Simulation summary

Formula & Space group & System & Functional & Remark & Result & experimental value \\
\hline
TaVIr$_{10}$ & Imm2 & under biaxial strain of +3.6% in the (001) plane & GGA-PBEsol & - & N(E) within ~0.4 eV of E$_F$ 0.929 states/eV per atom; strain energy per atom 69.41 meV per atom; average in-plane normal stress (+ tensile, − compressive) 20.23 GPa & - \\
PdAu$_2$Sn$_4$ & R$\bar{3}$m & - & GGA-PBEsol & - & cell volume per atom 23 Å³ per atom & - \\
Ti$_6$P$_2$O & C2/m & - & GGA-PBEsol & - & formation energy from the elements -1.4 eV/atom & - \\
BaAl$_2$TiO$_6$ & R$\bar{3}$ & - & HSE & - & absorption edge at α = 10 μm⁻¹ 5.250 eV; R(589 nm) 8.729 %; index of refraction at 589 nm 1.839; 589 nm extinction coefficient 0.000; index of refraction at 193 nm 1.978; 193 nm extinction coefficient 0.430 & - \\
Pb$_2$SnCdTe$_4$ & R3m & ordered, space group R3m, 10% unlike pairs & evGW0@r2SCAN & - & theoretical band gap E$_g$ 0.3 eV & - \\
Li2CdGeSe2Te2 & Aem2 & - & r²SCAN & - & density 4.511 g/cm³; mean nearest-neighbour distance 2.506 Å; a 8.720 Å; lattice parameter b 8.517 Å; unit-cell parameter c 12.13 Å & - \\
MgInSnBi & P4mm & - & SevenNet-l3i5 (machine-learned potential) & without LO-TO splitting & highest phonon wavenumber at q = 0 (without LO–TO splitting) 170 cm^-1 & - \\
palladium monotelluride & Fm$\bar{3}$m & - & GGA-PBEsol & - & cell volume per atom 21 Å³ per atom & PdTe (P63/mmc): volume 21.17 Å³/atom (diffraction) \\
W$_2$CoPd$_4$Cu & P4/mmm & - & SevenNet-0 (machine-learned potential) & - & bulk modulus B 225 GPa & - \\
LaCoGe & P4/nmm & alternating spin-up and spin-down (110) planes & r²SCAN & - & cell volume per atom 21 Å³ per atom & LaCoGe (P4/nmm): volume 20.60 Å³/atom (diffraction) \\
Ca2HfGeO6 & I4/m & - & MS2 & - & median energy of optical transitions 9.225 eV & - \\
CoCu$_3$ & Pm$\bar{3}$m & tetrahedral spin order & GGA-PBEsol & - & mean nearest-neighbour distance 2.505 Å & - \\
CoPt & Pnma & - & GGA-PBEsol & without LO-TO splitting & highest phonon wavenumber at q = 0 (without LO–TO splitting) 236 cm^-1 & - \\
HfFeAuSi$_2$ & I$\bar{4}$m2 & - & r²SCAN & without LO-TO splitting & highest phonon wavenumber at q = 0 (without LO–TO splitting) 567 cm^-1 & - \\
Sc$_2$TiC$_2$ & C2/m & - & AM05 & - & theoretical band gap E$_g$ 0.0 eV & - \\
CGe13Si2 & P3m1 & - & r²SCAN & - & a 3.900 Å; unit-cell parameter c 25.64 Å; density 4.977 g/cm³; mean nearest-neighbour distance 2.353 Å; shortest C–neighbor distance in the first coordination shell 2.012 Å; largest C–ligand distance in the first coordination shell 2.012 Å & - \\
Fe$_3$CoPt$_2$ & P2/m & (010) plane strained biaxially by -3.6%, remaining dimensions unchanged & GGA-PBEsol & doubtful & strain energy per atom 62.13 meV per atom & - \\
Ca$_2$Co$_2$N$_3$ & C2/m & at 5 gigapascals & MVS & - & magnetic moment per atom 0.6 μB per atom & - \\
In$_2$Sn$_5$ & R$\bar{3}$m & - & PET-OMat-S (machine-learned potential) & - & lowest ω$_{opt}$(Γ) (< 0 if imaginary) 32.36 cm^-1 & - \\
Ti$_7$Ru & I4/mmm & - & HISS & - & N(E) within ~0.2 eV of E$_F$ 1.060 states/eV per atom & - \\
Ta$_2$Pd$_3$Au$_4$ & C2/m & - & r²SCAN & - & N(E) within ~0.2 eV of E$_F$ 0.389 states/eV per atom & - \\
Mg$_2$CdZnTe$_4$ & Cm & -1% uniaxial deformation along [001] & HSE & - & largest Te–ligand distance in the first coordination shell 2.838 Å & - \\
Pt5Au & Cmmm & - & LAK & - & N(E) within ~0.2 eV of E$_F$ 1.280 states/eV per atom & - \\
Gd2C & R-3m & -2% uniaxial strain along [0001] & GGA-PBEsol & - & mean transverse normal strain 0.245 % & - \\
Mg2Al2Se5 & P-3m1 & at 1 GPa & rev-vdW-DF2 & - & theoretical min. direct gap 1.222 eV & - \\
InNbCN & P$\bar{6}$m2 & - & PET-MAD-S 1.6 (machine-learned potential) & - & bulk modulus B 230 GPa & - \\
Ba$_2$RuFeO$_6$ & Fm$\bar{3}$m & - & r²SCAN & - & formation energy from the elements -2.2 eV/atom & - \\
LuMn2Al5 & I4/mmm & - & r²SCAN & - & formation energy from the elements -0.4 eV/atom & - \\
Cs$_2$RbKCd$_4$P$_4$ & C2/m & under biaxial strain of +1% in the (010) plane & GGA-PBEsol & - & cell volume per atom 30 Å³ per atom & - \\
Ge5Si7C4 & Pm & at 10 GPa & rev-vdW-DF2 & - & N(E) within ~0.4 eV of E$_F$ 0.106 states/eV per atom & - \\
Hf2SnSe6 & P-31m & - & PET-OMat-S+D3(BJ) (machine-learned potential) & - & stiffness matrix element C44 13.97 GPa; Poisson's ratio (Hill) 0.260 & - \\
TaIr$_3$O$_8$ & R$\bar{3}$ & - & rev-vdW-DF2 & - & formation energy from the elements -1.4 eV/atom & - \\